With G0W0 with spin-orbit coupling, we obtain for ordered Mg0.75Zn0.25S in P3m1 a computed electronic band gap of 4.5 eV.
Calculations on CrP3O9 in P-6c2 with r2SCAN+U yield a computed electronic band gap of 3.9 eV.
Calculations on Sn2Se5 (tin selenide) in P1 with hybrid DFT (HSE06) yield a computed electronic band gap of 0.0 eV.
Calculations on Zr2NiGa3 intermetallic in P2/m with DFT (r2SCAN) yield a computed electronic band gap of 0.0 eV.
With an optimally tuned hybrid with spin-orbit coupling, we obtain for K2ZrO3 (potassium zirconium oxide) in Pnma a computed electronic band gap of 6.5 eV.
With HSEsol, we obtain for Ag16BiIn15Se16S16 in C2 a computed electronic band gap of 1.2 eV.
Calculations on layered antiperovskite Na4OI2 with hybrid DFT (HSE06) yield a computed electronic band gap of 3.7 eV.
Calculations on Zr7TcO16 (zirconium technetium oxide) in P1 with hybrid DFT (HSE06) yield a computed electronic band gap of 3.5 eV.
With B3LYP, we obtain for Ag16Al7SiB8NS31 in P1 (no spin) a computed electronic band gap of 3.2 eV.
Calculations on half-Heusler NbRuSb in F-43m with hybrid DFT (HSE06) yield a computed electronic band gap of 1.0 eV.
With hybrid DFT (HSE06), we obtain for Ag2CrO4 (silver chromium oxide) in Pnma a computed electronic band gap of 2.9 eV. Experimentally, it has a band gap of 1.8 eV (295 K, optical absorption edge).
With hybrid DFT (HSE06), we obtain for Ag2HgSiTe2S2 in C2 a computed electronic band gap of 1.2 eV.